First-principles data

Formula & Symmetry & System & Theory & Mean atomic volume [Å³ per atom] & expt. \\
\hline
Ta$_{2}$TiCo$_{9}$ & No. 164 & +3% biaxial strain in the (0001) plane & r2SCAN+SOC & 12.0 & - \\
sodium gallium hydride & No. 216 & - & DFT-PBEsol & 12.8 & NaGaH4 (Cmcm): volume = 13.32 Å³/atom (diffraction) \\
PtSSe & No. 31 & - & rVV10 & 21.3 & - \\
titanium disulfide & No. 60 & - & DFT-HSE06 & 19.0 & TiS2 (C2/m): volume = 39.12 Å³/atom (diffraction) \\
ordered Cs$_{0.5}$Rb$_{0.5}$HI$_{2}$ & No. 97 & - & DFT-r2SCAN & 40.8 & - \\
SrLuCuSe$_{3}$ & No. 63 & - & HSE03 & 24.0 & - \\
W$_{2}$TaVC$_{2}$ & No. 8 & - & AM05 & 12.2 & - \\
hR24-WB3 & R-3m & - & DFT-r2SCAN & 9.2 & - \\
K$_{3}$GeSe$_{3}$ & No. 12 & - & DFT-PBEsol & 30.8 & - \\
ordered W$_{0.5}$Mo$_{0.5}$S$_{0.5}$Se$_{1.5}$ & No. 156 & - & r2SCAN+rVV10 & 20.0 & - \\
La6As3P & Cm & - & DFT-HSE06 & 33.4 & - \\
antiperovskite Lu$_{3}$AlC & - & - & HSEsol & 20.9 & - \\
Ga5N3P2 & R-3m & - & DFT-PBEsol & 12.0 & - \\
Ti$_{2}$RuPdGa$_{2}$ & No. 187 & at 12 GPa & DFT-PBEsol & 13.7 & - \\
TaMo$_{3}$S$_{4}$Se$_{2}$Te$_{2}$ & No. 156 & - & rVV10 & 21.3 & - \\
VNb$_{2}$ & No. 139 & - & r2SCAN+SOC & 16.5 & - \\
ordered CdSe$_{0.5}$S$_{0.25}$Te$_{0.25}$ & No. 6 & - & PET-OMat-S (machine-learned potential) & 30.4 & - \\
SrMgO$_{4}$ & No. 5 & - & DFT-PBEsol & 12.1 & - \\
MgZn$_{2}$O$_{3}$ & No. 156 & - & DFT-r2SCAN & 11.8 & - \\
YInSe$_{3}$ & No. 156 & - & DFT (LDA) & 27.2 & - \\
MgAgAlTe$_{3}$ & No. 8 & - & DFT-HSE06 & 31.9 & - \\
SiGe3 & R3m & +1.5% biaxial strain in the (0001) plane & rev-vdW-DF2 & 23.6 & - \\
YAlWO$_{6}$ & No. 149 & - & DFT-PBEsol & 11.7 & - \\
Ca$_{4}$TeSeF$_{4}$ & No. 65 & +2% biaxial strain in the (001) plane & DFT-PBEsol & 18.6 & - \\